First-principles data

GeSi5 in P-3m1
functional: DFT (PBEsol)
volume: 20.5 Å³ per atom

RhCo5 in P-62m
functional: r2SCAN+rVV10
volume: 11.2 Å³ per atom

Sr2CaMgCl8 in Cmmm, (100) in-plane biaxial strain of -1%
functional: DFT (r2SCAN)
volume: 28.6 Å³ per atom

AlHBrI in P-3m1
functional: DFT-LDA
volume: 19.0 Å³ per atom

elemental silicon (Si) in C2/m
functional: DFT-LDA
volume: 20.3 Å³ per atom
experiment: Si (Fd-3m): volume = 20.02 Å³/atom (298 K, diffraction)

Fe7Pt in I4/mmm
functional: EAM (force field)
volume: 11.6 Å³ per atom

GaBr2 in C2/m, at 6 GPa
functional: rev-vdW-DF2
volume: 25.9 Å³ per atom

Cd2ZnS2Te in P3m1, [1-100] axis strained uniaxially by -0.75%
functional: DFT (PBEsol)
volume: 25.7 Å³ per atom

disodium hexafluoroiridate (Na2IrF6) in P-31m
functional: DFT-LDA
volume: 12.2 Å³ per atom

Fr2AgCl6 in Fm-3m
functional: DFT (r2SCAN)
volume: 31.2 Å³ per atom

Sc2ZnSb4 in P-4m2
functional: PET-MAD-S 1.6 (machine-learned potential)
volume: 24.1 Å³ per atom

CoPdNi4 in C2/m, [100] axis strained uniaxially by -3%
functional: PET-OMat-S (machine-learned potential)
volume: 11.6 Å³ per atom

Ba2RuMgN in P4/mmm
functional: hybrid DFT (HSE06)
volume: 26.2 Å³ per atom

Sc4SnSe3 in Cmmm
functional: hybrid DFT (HSE06)
volume: 21.5 Å³ per atom

AuSn2Bi in P2_1/m
functional: DFT (r2SCAN)
remark: doubtful: it relaxed to a cell whose proportions differ from the given one's by over 8%
volume: 25.9 Å³ per atom

HfAl2F8 in C2/m
functional: DFT (r2SCAN)
volume: 13.2 Å³ per atom

InGa2B2Bi5 in R3m, (0001) in-plane biaxial strain of +1.2%
functional: DFT (PBEsol)
volume: 28.7 Å³ per atom

stannous selenide (SnSe) in Pm-3m
functional: DFT (PBEsol)
volume: 23.4 Å³ per atom
experiment: SnSe (Fm-3m): volume = 27.27 Å³/atom (diffraction)

PtCu in Pm-3m
functional: DFT (PBEsol)
volume: 13.2 Å³ per atom

ZnI2 in R-3m
functional: r2SCAN+D3(BJ)
volume: 32.0 Å³ per atom

L10 iron platinum
functional: SCAN+rVV10
volume: 13.4 Å³ per atom
experiment: volume = 13.80 Å³/atom (diffraction)

In2PbFeCl6 in R-3, -0.8% uniaxial strain along [11-20]
functional: DFT (PBEsol)
volume: 27.0 Å³ per atom

Cs2NaLi2Br5 in P1, P1 ordering
functional: PET-OMat-S (machine-learned potential)
volume: 34.5 Å³ per atom

Al5InN2As4 in P3m1
functional: DFT (r2SCAN)
volume: 19.2 Å³ per atom

Ti2W5 in C2/m, [010] axis strained uniaxially by +1.6%
functional: PET-OMat-S (machine-learned potential)
volume: 16.3 Å³ per atom

Au4AlGa3Te8 in P1
functional: DFT (PBEsol)
volume: 29.5 Å³ per atom

Hf4Se7Te in P3m1
functional: rVV10
volume: 26.4 Å³ per atom

Ca3Ag2Sn2As4 in P-3m1
functional: rev-vdW-DF2
volume: 25.1 Å³ per atom

tricopper germanide (Cu3Ge) in Pm-3m
functional: DFT (PBEsol)
volume: 12.2 Å³ per atom

calcium tellurite (CaTeO3) in P2_1/c
functional: DFT (PBEsol)
volume: 15.0 Å³ per atom
experiment: CaTeO3 (P-1): volume = 16.44 Å³/atom (250 K, diffraction)

CdHfO3 in R-3, at 6 GPa
functional: PET-OMat-S (machine-learned potential)
volume: 13.0 Å³ per atom

In5Al3P4Sb4 in R3m, (0001) in-plane biaxial strain of +0.8%
functional: HSEsol
volume: 27.6 Å³ per atom